DFT results

[r2SCAN meta-GGA] Zn2MoO7Se (P21, #4): E_f = -1.6 eV atom⁻¹
[GGA-PBEsol] rock-salt SnTe: E_f = -0.3 eV atom⁻¹; vs observed: formation enthalpy = -60.67 kJ/mol (298 K, mass spectrometry of the vapour)
[r2SCAN-L] Hg3Cs2S4 (Ibam, #72): E_f = -0.7 eV atom⁻¹
[optB86b-vdW] HgCdSBr (Cmmm): E_f = -0.3 eV atom⁻¹
[HSE06, corrected for spin-orbit coupling] M'-TaYO4 (P2/c, #13): E_f = -3.4 eV atom⁻¹; vs observed: formation enthalpy = -2067 kJ/mol (M' monoclinic, powder, 298 K, oxide melt solution calorimetry with literature oxide enthalpies)
[GGA-PBEsol] D022 Al3Ta (I4/mmm, #139): E_f = -0.3 eV atom⁻¹; vs observed: formation enthalpy = -95.3 kJ/mol (298 K, Knudsen effusion mass spectrometry)
[BEEF-vdW] Re2P (Pnma): E_f = -0.3 eV atom⁻¹
[r2SCAN+D4] Ag5IO6 (R-3c, #167): E_f = -0.3 eV atom⁻¹
[vdW-DF-cx] MnSiO3 (P21/c): E_f = -2.3 eV atom⁻¹; vs observed: MnSiO3 (P-1): formation enthalpy = -315.7 kcal/mol (298 K, crystalline)
[HSE06 hybrid DFT] ThS (Fm-3m, #225): E_f = -2.0 eV atom⁻¹; vs observed: formation enthalpy = -94.5 kcal/mol (single crystal, 298 K)
[DFT-LDA] zinc-blende CdSe (F-43m, #216): E_f = -0.5 eV atom⁻¹; vs observed: CdSe (α, P63mc): formation enthalpy = -143.1 kJ/mol (298 K)
[GGA-PBE] CoSb3 (Im-3, #204): E_f = -0.2 eV atom⁻¹; vs observed: formation enthalpy = -15 kcal/mol, or -0.163 eV/atom (298 K)